Calculated properties

Cs2 Eu1 I6 Li1 [Fm-3m] by r2SCAN+rVV10 => μ_Eu 6.46 μ_B, μ_I -0.06 μ_B
Al1 La3 Te6 [Cmc21] by r2SCAN+rVV10 => average Bader volume of La 23.9 Å^3, average Bader volume of Al 8.8 Å^3, average Bader volume of Te 46.2 Å^3
Hf2CuN [Cmcm] by r²SCAN => Fermi-level DOS projected onto Hf 5d orbitals (per eV per Hf atom) 0.50, Fermi-level DOS projected onto Cu 3d orbitals (per eV per Cu atom) 0.070, Fermi-level DOS projected onto N 2p orbitals (per eV per N atom) 0.071
Ir3 Si1 Y2 [R-3m] by r²SCAN => theoretical band gap including spin-orbit coupling 0.00 eV
Ca2 Rb2 Se6 U1 [C2/m] by r2SCAN+rVV10 => rubidium 4p occupation number per atom 6.0, normalized first moment of the occupied Rb 4p projected density of states about the VBM -10.27 eV, uranium 6d occupation number per atom 2.9, uranium 5f occupation number per atom 2.8, normalized first moment of the occupied U 5f projected density of states about the VBM -0.83 eV, selenium 4p occupation number per atom 4.8
La2 O5 Zn2 [Pnma] by r²SCAN => oxygen 2p occupation number per atom 5.0, normalized first moment of the occupied O 2p projected density of states about the VBM -3.18 eV
TaPt5 [Cmmm] by r²SCAN => λ at the reflectance dip 520 nm, R at the reflectance dip 56 %
K3CoRh2Se6 [C2/m] by r²SCAN => ΔHf -0.8 eV/atom
Ni2 Si2 Zr1 [P4/nmm] by r²SCAN => Fermi-level DOS projected onto Zr 4d orbitals (per eV per Zr atom) 0.60, Fermi-level DOS projected onto Ni 3d orbitals (per eV per Ni atom) 0.37, Fermi-level DOS projected onto Si 3p orbitals (per eV per Si atom) 0.15
Zr3CoNiPdAl3 [P-6] by r²SCAN => elastic stiffness constant C11 229 GPa, elastic stiffness constant C12 79.8 GPa, elastic stiffness constant C13 127 GPa, elastic stiffness constant C33 178 GPa, elastic stiffness constant C44 94.2 GPa
Ba1 Sr2 Zn3 [P4/mmm] by r²SCAN => average Bader volume of Ba 30.8 Å^3, average Bader volume of Sr 22.3 Å^3, average Bader volume of Zn 36.4 Å^3
Cd5 Ga2 Se8 [I-4m2] by r2SCAN+rVV10 => ab-plane effective electron mass 0.13 m0, electron effective mass along c 0.15 m0
BaFeB [P4/nmm] by r2SCAN+rVV10 (remark: metallic, and in good metals electrons carry most of the heat) => bulk/shear modulus ratio 2.12, P-wave velocity VP 3.47 km/s, transverse elastic wave velocity vt 1.87 km/s, Debye velocity 2.09 km/s, TD 221 K, minimum lattice thermal conductivity κ_min 0.51 W m-1 K-1
Al1 Ga1 O3 [R32] by r2SCAN + SOC => bandgap (r2SCAN, SOC included) 4.95 eV; vs experiment: Al1 Ga1 O3 (alloy, R-3c): band gap = 6.45 eV (film, XPS energy-loss onset)
Co1 O8 Pu2 Zn1 [Cmmm] by r2SCAN+U => theoretical electronic band gap 0.6 eV
Co3 Ga2 Ge2 [Immm] by r²SCAN => slope of ln(magnetic moment) vs. ln(volume) 2.03, inverse volume compressibility 152 GPa